Calculated properties

According to r2SCAN, Sn8GePb7 in P-4 (-2.4% biaxial strain in the (110) plane) has an atomic volume of 36.3 Å3/atom.

According to BEEF-vdW, Mg6RhPt5 in Cmmm (uniaxial strain ∥ [010]: -4.5%) has an atomic volume of 15.9 Å3/atom.

At the PBEsol level, Nb6Co7 μ phase (uniaxial strain ∥ [0001]: +1%) shows an atomic volume of 13.2 Å3/atom.

According to r2SCAN, MgAg2GeSe4 in P1 has an atomic volume of 25.9 Å3/atom.

At the mBEEF level, Pu2C3-type Y2C3 shows an atomic volume of 14.1 Å3/atom.

At the rigid-ion Morse (force field) level, Li4CrFe3O8 in P2/m (-0.8% biaxial strain in the (001) plane) shows an atomic volume of 8.5 Å3/atom.

At the PBEsol level, VReFe4 in F-43m (-2% (001) biaxial strain) shows an atomic volume of 11.1 Å3/atom.

In experiments on C27H22N2O (P-1) at ambient pressure, the volume is 9.21 Å³/atom (110 K, diffraction). At the rVV10 level, C27H22N2O in P-1 (under 3 GPa) shows an atomic volume of 7.8 Å3/atom.

At the HSE06 level, Ni2AuIn2 in P3m1 (under 4 GPa) shows an atomic volume of 16.4 Å3/atom.

At the PBEsol level, TiBiO3 in Pm-3m shows an atomic volume of 12.1 Å3/atom.

At the HSE12s level, TaZnAl2 in P4/mmm shows an atomic volume of 15.4 Å3/atom.

According to r2SCAN, TaNiAgAl in F-43m has an atomic volume of 15.0 Å3/atom.

According to PET-OMat-S (machine-learned potential), Co5Pt6 in Immm has an atomic volume of 14.2 Å3/atom.

According to PBEsol, PdCu15 in P-6m2 has an atomic volume of 11.6 Å3/atom.

At the rev-vdW-DF2 level, ZrMoS2Te2 in P-6m2 shows an atomic volume of 22.3 Å3/atom.

Experimentally, ZrRuSi (P-62m) has a volume of 15.78 Å³/atom (diffraction). At the r2SCAN level, ZrRuSi in Pnma shows an atomic volume of 16.1 Å3/atom.

According to rev-vdW-DF2, GaP5 in C2/c (under 6 GPa) has an atomic volume of 15.7 Å3/atom.

At the PET-OMat-S (machine-learned potential) level, SrC6 in Pm-3m shows an atomic volume of 10.2 Å3/atom.

According to vdW-DF3-opt1, WRu in Pmma has an atomic volume of 14.7 Å3/atom.

At the HSE06 level, Ag7Cu3 in C2/m (at 4 GPa) shows an atomic volume of 15.5 Å3/atom.

According to SevenNet-l3i5 (machine-learned potential), Li2TaO3 in C2/m (Imm2 order) has an atomic volume of 9.4 Å3/atom.

As measured, unstrained MoO3 (Pnma) has a volume of 12.68 Å³/atom (293 K, diffraction). According to BEEF-vdW, MoO3 in Cmcm (+0.5% uniaxial strain along [010]) (remark: doubtful: it relaxed to a cell whose proportions differ from the given one's by over 8%) has an atomic volume of 14.2 Å3/atom.

At the r2SCAN level, Mg3Hg4Se2Te5 in R3m (uniaxial strain ∥ [0001]: -1.6%) shows an atomic volume of 32.4 Å3/atom.

According to HSE06, Ta4AlW5 in P4/mmm has an atomic volume of 16.5 Å3/atom.